Q: What does r2SCAN+D3 give for β-LiGaO₂?
A: The ion-clamped dielectric constant is 3.11.
When it is measured, the electronic permittivity is 3.027 (along a, ellipsometry).

Q: What does HSE06+D3 give for rock-salt LiCl?
A: The ion-clamped dielectric constant is 2.92.
In experiments on it, the electronic permittivity is 2.75.

Task: estimate the PBE0 result for MgFe2O4 [Imma].
Answer: ion-clamped dielectric constant 4.64

Q: What does r2SCAN+rVV10 give for orthorhombic CsPbBr₃?
A: The ion-clamped dielectric constant is 4.11.

Task: estimate the GGA-PBE result for rock-salt BaSe.
Answer: ion-clamped dielectric constant 5.23
Experimentally, it has an electronic permittivity of 4.9 (rock-salt).

Task: estimate the GGA-PBEsol result for orthorhombic PbHfO₃ [#55].
Answer: ion-clamped dielectric constant 6.17

Task: estimate the PBE0 result for cubic PbF₂ [#225].
Answer: ion-clamped dielectric constant 3.00
Experiment gives it an electronic permittivity of 2.9 (fluorite, approximate value).

Task: estimate the revPBE result for cubic CdF₂.
Answer: ion-clamped dielectric constant 2.82
When it is measured, the electronic permittivity is 2.4.

Task: estimate the GGA-PBE result for monoclinic Ca₂Mg₅Si₈O₂₂(OH)₂ [#12].
Answer: ion-clamped dielectric constant 2.74

Task: estimate the GGA-PBEsol result for eskolaite (Cr₂O₃) (r2SCAN+U relaxed structure) (remark: on the structure from r²SCAN+U).
Answer: ion-clamped dielectric constant 10.6
When it is measured, the electronic permittivity is 6.5 (from n squared).

Task: estimate the BLYP result for NiO [Fm-3m].
Answer: ion-clamped dielectric constant 16.4
Experimentally, it has an electronic permittivity of 5.25 (at room temperature, by infrared reflectivity, on a single crystal).

Task: estimate the RPBE result for rock-salt RbCl.
Answer: ion-clamped dielectric constant 2.14
Experiment gives it an electronic permittivity of 2.19.

Q: What does PBE0 give for trirutile ZnTa₂O₆?
A: The ion-clamped dielectric constant is 4.64.

Task: estimate the r2SCAN+rVV10 with independent particles and HSE06's gap result for rock-salt BaS (based on the r²SCAN-rVV10 crystal structure).
Answer: ion-clamped dielectric constant 4.40
Measurements on it find an electronic permittivity of 4.5 (rock-salt).

Q: What does revPBE+D3 give for NaCl-type SrO?
A: The ion-clamped dielectric constant is 3.76.
Measurements on it find an electronic permittivity of 3.31 (square of refractive index, labelled sodium D line).

Task: estimate the BLYP result for orthorhombic LaGaO3 [Pnma].
Answer: ion-clamped dielectric constant 5.00

Task: estimate the PBEsol+U result for CdI2-type CoBr₂ (remark: on the crystal relaxed again in that).
Answer: ion-clamped dielectric constant 4.43

Task: estimate the B3LYP result for GdScO3 [Pnma].
Answer: ion-clamped dielectric constant 4.22

Task: estimate the DFT-LDA result for rutile MgF2 [P42/mnm].
Answer: ion-clamped dielectric constant 2.06
Experiment gives it an electronic permittivity of 1.91 (rutile).

Task: estimate the r2SCAN+rVV10 with independent particles and G0W0's gap result for rock-salt SrSe (based on the r²SCAN-rVV10 crystal structure).
Answer: ion-clamped dielectric constant 4.26
Experimentally, it has an electronic permittivity of 4.8 (rock-salt).

Q: What does revPBE give for CsCl-type CsBr?
A: The ion-clamped dielectric constant is 2.71.
In the lab, it shows an electronic permittivity of 2.83.

Q: What does PBE+D3 give for ceria (CeO₂) [#225]?
A: The ion-clamped dielectric constant is 7.78.
In experiments on it, the electronic permittivity is 5.31 (single crystal, transmissivity and reflectivity).

Task: estimate the r2SCAN+D3 result for brucite (Mg(OH)₂).
Answer: ion-clamped dielectric constant 2.53
Experimentally, it has an electronic permittivity of 2.5 (brucite, single crystal, along c, square of measured refractive index).

Q: What does B3LYP give for Ca2InNbO6 [P21/c]?
A: The ion-clamped dielectric constant is 4.16.

Task: estimate the DFT-LDA result for α-CsCl.
Answer: ion-clamped dielectric constant 3.16
Experimentally, it has an electronic permittivity of 2.6 (square of refractive index).

Task: estimate the HSEsol result for Ba3MgNb2O9 [P-3m1].
Answer: ion-clamped dielectric constant 4.30

Task: estimate the GGA-PBE result for monoclinic BaGa₂Si₂O₈ [#15].
Answer: ion-clamped dielectric constant 2.84

Q: What does BLYP give for scheelite-type PbWO₄ [#88]?
A: The ion-clamped dielectric constant is 4.55.
Experiment gives PbWO4 (I41/a) an electronic permittivity of 4.3 (single crystal, in the basal plane, 293 K, infrared reflectivity oscillator fit).

Q: What does revPBE give for cubic SrTiO₃?
A: The ion-clamped dielectric constant is 6.29.
When it is measured, the electronic permittivity is 5.2 (perovskite).

Q: What does r²SCAN give for rhombohedral B4C [R-3m]?
A: The ion-clamped dielectric constant is 7.84.

Task: estimate the r2SCAN+D3 result for aragonite CaCO3 [Pnma].
Answer: ion-clamped dielectric constant 2.78
In experiments on CaCO3 (calcite, R-3c), the electronic permittivity is 2.683 (in the basal plane, extrapolated from visible refractive index, refractive index dispersion).

Task: estimate the RPBE result for zabuyelite (Li₂CO₃) [#15].
Answer: ion-clamped dielectric constant 2.30